{"formula": "TaNi", "sg": "P4/nmm", "case": "+0.75% biaxial strain in the (001) plane", "xc": "EAM (force field)", "lowest zone-center optical phonon frequency (negative if imaginary) [1/cm]": 110.3}
{"formula": "intermetallic FePdCu2", "sg": "No. 99", "case": "+2% strain along [100], no Poisson relaxation", "xc": "r²SCAN", "mean distance to the closest neighbouring atom [angstrom]": 2.561, "minimum first-shell coordination distance d_min of Fe [angstrom]": 2.578, "longest Fe–X distance (X = first-shell neighbor) [angstrom]": 2.730}
{"formula": "gamma-molybdenum monocarbide", "xc": "PET-OMAD-S (machine-learned potential)", "volume [Å^3/atom]": 10.2}
{"formula": "zinc rhodium nickel carbide ZnRh2NiC", "sg": "No. 123", "xc": "vdW-DF-cx", "formation enthalpy [eV per atom]": -0.14}
{"formula": "intermetallic Pd3In", "sg": "No. 221", "xc": "PET-MAD-S 1.6 (machine-learned potential)", "remark": "without LO-TO splitting", "highest-frequency Γ mode without LO–TO splitting [1/cm]": 194}
{"formula": "calcium silver gold oxide Ca2AgAuO4", "sg": "No. 12", "xc": "HSE06", "Debye temperature from elastic constants [K]": 353.6}
{"formula": "Sn2GeC5", "sg": "No. 156", "xc": "HSE06", "density of states within about 0.2 eV of the Fermi energy [states/eV per atom]": 0.019}
{"formula": "Ag2CdSiTe4", "sg": "I-42m", "xc": "PET-MAD-S 1.6+D3(BJ) (machine-learned potential)", "Hill-averaged shear modulus G_H [GPa]": 14.03, "Young's modulus E in the Hill approximation [GPa]": 38.30, "C11 [GPa]": 57.30, "C12 [GPa]": 41.90, "C13 [GPa]": 41.64, "C33 [GPa]": 60.36}
{"formula": "lithium scandium lead oxide LiScPb2O6", "sg": "No. 146", "xc": "r²SCAN", "mean clamped-ion dielectric constant": 5.575, "zero-frequency electronic refractive index (directional average)": 2.361}
{"formula": "cadmium hafnium nitride CdHfN2", "sg": "No. 122", "xc": "PBEsol", "C33 [GPa]": 178.1, "C44 [GPa]": 56.88, "Poisson's ratio (Hill)": 0.366, "longitudinal wave velocity of the polycrystalline aggregate [km/s]": 4.710, "polycrystalline shear wave velocity [km/s]": 2.167, "Debye temperature from elastic constants [K]": 293.1}
{"formula": "intermetallic MoRu2Ni", "sg": "No. 123", "xc": "MACE-MPA-0 (machine-learned potential)", "lowest zone-center optical phonon frequency (negative if imaginary) [1/cm]": 92.85}
{"formula": "InAl5As6", "sg": "C222", "xc": "LAK", "calculated electronic band gap [eV]": 2.12}
{"formula": "Ba3NP", "sg": "No. 194", "xc": "PBEsol", "volume [Å^3/atom]": 28.2}
{"formula": "niobium cobalt aluminum silicide Nb3CoAl3Si2", "sg": "No. 189", "xc": "PBEsol", "C33 [GPa]": 250.8, "C44 [GPa]": 127.6, "Poisson's ratio (Hill)": 0.292, "longitudinal wave velocity of the polycrystalline aggregate [km/s]": 6.972, "polycrystalline shear wave velocity [km/s]": 3.782, "Debye temperature from elastic constants [K]": 515.7}
{"formula": "α-Bi2SeO5", "case": "(100)-plane biaxial strain: +1.6%", "xc": "rVV10", "calculated minimum direct band gap [eV]": 2.708}
{"formula": "intermetallic Ta5W3", "sg": "No. 123", "xc": "PBEsol", "calculated electronic band gap [eV]": 0.00}
{"formula": "Hf2PbSrS4O2", "sg": "No. 44", "xc": "r²SCAN", "calculated electronic band gap [eV]": 1.68}
{"formula": "intermetallic CaZnAl", "sg": "No. 129", "xc": "HSEsol", "density of states within about 0.2 eV of the Fermi energy [states/eV per atom]": 0.425}
{"formula": "B2Al2PAs3", "sg": "No. 8", "xc": "HSE06", "volume [Å^3/atom]": 17.6}
{"formula": "magnesium rhodium nickel carbide MgRhNi2C", "sg": "No. 123", "xc": "HSE06", "remark": "doubtful: it includes the strain energy of another functional's geometry", "formation enthalpy [eV per atom]": -0.26}
{"formula": "Ga4AsPSb2", "sg": "No. 82", "xc": "HSE06", "volume [Å^3/atom]": 25.0}
{"formula": "intermetallic MoCu", "sg": "No. 51", "xc": "PBEsol", "formation enthalpy [eV per atom]": 0.24}
{"formula": "ZnSe (zinc(II) selenide)", "sg": "No. 36", "xc": "HSE06", "calculated electronic band gap [eV]": 2.46, "experiment": "ZnSe (phase not stated): band gap = 2.7 eV (300 K, direct; zincblende and wurtzite not distinguished)"}
{"formula": "intermetallic ZrTa5Pt2", "sg": "No. 115", "xc": "PBEsol+SOC", "density of states within about 0.2 eV of the Fermi energy [states/eV per atom]": 0.726}
{"formula": "intermetallic Ta5Rh", "sg": "No. 123", "xc": "PBEsol", "density of states within about 0.2 eV of the Fermi energy [states/eV per atom]": 0.807, "Hill-averaged shear modulus G_H [GPa]": 66.11, "Young's modulus E in the Hill approximation [GPa]": 180.6, "C11 [GPa]": 290.6, "C12 [GPa]": 215.6, "C13 [GPa]": 175.7}
{"formula": "intermetallic MnIn", "sg": "No. 123", "xc": "r²SCAN", "volume [Å^3/atom]": 18.6}
{"formula": "WTa2CB2", "sg": "No. 38", "xc": "HSE06", "calculated electronic band gap [eV]": 0.00}
{"formula": "Mg2SiO4 (dimagnesium silicate)", "sg": "No. 227", "case": "(001)-plane biaxial strain: -1.2%", "xc": "HSE06", "calculated electronic band gap [eV]": 7.14, "experiment": "unstrained Mg2SiO4 (forsterite, olivine, Pnma): band gap = 8.8 eV (approximate)"}
{"formula": "RuLaAsO", "sg": "No. 129", "xc": "r²SCAN+rVV10", "density of states within about 0.2 eV of the Fermi energy [states/eV per atom]": 0.251}
{"formula": "cesium rubidium telluride CsRbTe", "sg": "No. 216", "xc": "PBEsol", "static ε_r": 6.1}
{"formula": "Ba2OTe", "sg": "P4/nmm", "xc": "r²SCAN", "volume [Å^3/atom]": 32.3, "experiment": "volume = 31.49 Å³/atom (200 K, diffraction)"}
{"formula": "HfMo2N", "sg": "Cmmm", "xc": "HSE03", "calculated electronic band gap [eV]": 0.00}